DFT results

At the PBE level, a nanosheet of indium monoselenide (InSe) shows an electron affinity χ of 4.5 eV.

At the revPBE level, TiMoN2 (P-3m1) (remark: doubtful: it includes the strain energy of another functional's geometry) shows a formation energy per atom of -0.8 eV/atom.

According to r2SCAN, Ge_B in a sheet of boron phosphide (BP) (1-in-16 replacement) (remark: doubtful) has an ionisation energy of 5.2 eV.

At the LDA level, a neutral Sc vacancy (site 3 of 3) in MgSc7 (P-6m2) (24-atom cell) shows a DOS within ~0.4 eV of E_F of 1.694 states/eV per atom.

At the r2SCAN level, v_Cd⁰ in NaCdSb (Pnma) (relative to the pure elements, supercell of 24 atoms) shows a formation enthalpy of 1.3 eV.

At the HSE06@PBE level, CaMgC₄ (010) (Cm) (5.5-Å-thick slab) shows an electron affinity χ of 2.9 eV.

At the MACE-MPA-0 (machine-learned potential) level, As_N (next to 3 Hf and 3 Zr) in HfZrTiN₃ (P3m1) (1-in-12 replacement) shows a substitution energy of 4.6 eV.

At the r2SCAN level, the (0001) surface of hcp Pb (P63/mmc) (11.7 Å film) shows a work function of 3.8 eV. As measured, Pb (fcc, Fm-3m) has a work function of 4.25 eV (photoelectric emission).

According to HSE06@PBE, the (100) surface of BaH2 (Pnma) (9.9 Å film) has an ionisation energy of 5.4 eV.

At the HSEsol level, a nanosheet of ScInSb₂Te₆ (remark: doubtful) shows an ionisation energy of 5.3 eV.

At the PBE+D3(BJ) level, a nanosheet of InGaTe₂ (P6₃mc) (1 ML) shows a calculated lowest direct band-gap energy E_dir of 1.387 eV.

According to PBEsol+D3, trigonal tellurium (0001) (10.0-Å-thick slab) (remark: doubtful: it includes the strain energy of another functional's geometry) has an E_surf of 0.8 J m⁻².

According to SevenNet-l3i5 (machine-learned potential), v_Sc⁰ in Sc₂Ge₂Te₅ (P3̄m1) (relative to the pure elements, supercell of 36 atoms) (remark: doubtful: it includes the strain energy of another functional's geometry) has a formation enthalpy of 3.8 eV.

At the PBEsol level, the (10-10) surface of K2TiF6 (P-3m1) (14.8 Å film) shows a calculated lowest direct band-gap energy E_dir of 4.969 eV.

At the HSE06@PBE level, m-zirconia shows a calculated lowest direct band-gap energy E_dir of 5.625 eV. Measurements on it find a smallest direct gap of 5.3 eV (monoclinic, electron energy loss spectroscopy).

At the PBEsol level, CuAl₄ (Immm) shows a DOS within ~0.2 eV of E_F of 0.401 states/eV per atom.

At the PBEsol level, AgCdSb (110) (F4̄3m) (4.6-Å-thick slab) shows a calculated bandgap of 0.0 eV.

At the PBE level, a neutral As vacancy (site 4 of 4) in In2Ga3PAs4 (Cm) (30-atom cell, from the pure elements) (remark: doubtful: it includes the strain energy of another functional's geometry) shows a formation enthalpy of 2.5 eV.

According to HSE06, GeSc₂Te₄ (100) (I4̄m2) (11.7-Å-thick slab) has a calculated bandgap of 1.1 eV.

According to PET-OMAD-S (machine-learned potential), Sn_Sb (next to 3 Al and 1 In) in InAlSb₂ (R3m) (1-in-14 replacement) has a substitution energy of 0.8 eV.

According to PET-OMat-S (machine-learned potential), Mo₂Co (I4/mcm) has a cell volume per atom of 14 Å³ per atom.

According to PBEsol, CsK₃Ag₄O₄ (Imm2) (remark: doubtful) has a reciprocal of the direction-averaged inverse hole effective mass of 2.477 mₑ.

At the MACE-MPA-0 (machine-learned potential) level, CaMgH₄ (100) (P2₁/m) (17.3-Å-thick slab) shows an E_surf of 0.8 J m⁻².

According to PBEsol, the (100) surface of zirconium silicate (ZrSiO₄) (I4̄m2) (9.3-Å-thick slab) has a calculated bandgap of 2.8 eV. Experimentally, bulk ZrSiO4 (amorphous) has a band gap of 6.0 eV.

According to PBEsol, the (101) surface of bismuth oxyselenide (Bi₂O₂Se) (I4/mmm) (7.4-Å-thick slab) has an electron affinity χ of 3.1 eV.

According to PET-OMat-S (machine-learned potential), MoSeTe (P6₃mc) (remark: doubtful: it includes the strain energy of another functional's geometry) has a formation energy per atom of -0.4 eV/atom.

According to PBE, C15 yttrium dialuminide (remark: doubtful) has a DOS within ~0.4 eV of E_F of 0.501 states/eV per atom.

At the LDA level, F_O (next to 3 Cu and 1 Zn) in CuZnO₂ (P3m1) (1-in-18 replacement) (remark: doubtful: the average over energy may be far from the value at the Fermi level itself, and can even change the other way) shows a DOS within ~0.4 eV of E_F of 0.724 states/eV per atom.

According to PBE, orthorhombic nickel germanide (001) (Pnma) (5.7-Å-thick slab) (remark: doubtful: it includes the strain energy of another functional's geometry) has an E_surf of 1.4 J m⁻².

At the PBE level, C_N (site 2 of 6) in Sc₂YInAl₂N₆ (P1) (dopant: C, 8.33%) shows a M_tot per cell of 1 μB and a maximum site-projected spin moment of 0.348 μB.

According to r2SCAN, MnNiAs (F4̄3m) has a magnetic moment per atom of 1.3 Bohr magnetons per atom.

According to PBEsol, Sc_Ti (site 1 of 2) in Ti₂Si₃C₅ (P3m1) (1-in-6 replacement) (remark: doubtful) has a M_tot per cell of 0.441 μB and a maximum site-projected spin moment of 0.058 μB.